Computed values

hexagonal LiVTe2 (No. 194), fixed LiNbTe2 cell by PBEsol+DMFT -> largest lasting magnetic moment of any d shell in the paramagnetic regime 0.922 μB, maximum short-time (τ = 0) d-shell moment 2.227 μB
Sn3Si7 (I-4m2), +3% uniaxial strain along [110], other dimensions held by DFT-PBEsol (remark: doubtful: the average over energy may be far from the value at the Fermi level itself, and can even change the other way) -> N(E) within ~0.2 eV of EF 0.146 states/eV per atom
monoclinic ordered Ta0.5Nb0.5Mo (No. 12) by DFT-PBEsol -> bulk modulus B0 238 GPa
tetragonal NbRu2Cu (No. 123) by DFT-PBEsol -> formation energy -0.1 eV atom⁻¹
triclinic BaSrB2S5 (No. 1) by DFT-PBEsol -> average electronic part of the relative permittivity 4.333, long-wavelength refractive index n∞ averaged over polarisation directions 2.082
Si (Ia-3), at 4.5 GPa by DFT-PBEsol -> average volume per atom 17 Å^3/atom; vs measured: Si (Ia-3) at ambient pressure: volume 18.26 Å³/atom (diffraction)
tetragonal YCuZnAl2 (No. 107) by PET-MAD-S 1.6 (machine-learned potential) -> lowest zone-centre optic mode frequency (negative when imaginary) 113.5 1/cm
tetragonal ordered ZnS0.75Se0.25 (No. 115) by r²SCAN+D3(BJ) -> average volume per atom 20 Å^3/atom
tetragonal HfTaGa (No. 129) by SevenNet-l3i5 (machine-learned potential) -> average volume per atom 19 Å^3/atom
monoclinic ordered In0.25Al0.25Ga0.5As0.5Sb0.5 (No. 6) by DFT-r2SCAN -> density 5.145 g cm⁻³, average nearest-neighbor distance 2.536 Å, lattice parameter a 6.970 Å, unit-cell edge length b 4.249 Å, c-axis lattice parameter 7.352 Å, β angle of the conventional unit cell 90.03 deg
monoclinic mercury(II) molybdate (No. 15) by DFT-r2SCAN -> calculated direct gap Eg,dir 2.836 eV
AuBiOS (Cmme) by SCAN -> N(E) within ~0.2 eV of EF 0.038 states/eV per atom
trigonal BaInSnH (No. 156) by DD-RSH-CAM -> calculated band-gap energy 0.6 eV
Zr2Ir3In2 (R-3m) by BEEF-vdW -> N(E) within ~0.2 eV of EF 0.355 states/eV per atom
ZrZnCu4 (F-43m) by OFR2 -> formation energy -0.2 eV atom⁻¹
rhombohedral ordered ZnHf0.5Ti0.5O3 (No. 146) by N12 -> calculated band-gap energy 3.1 eV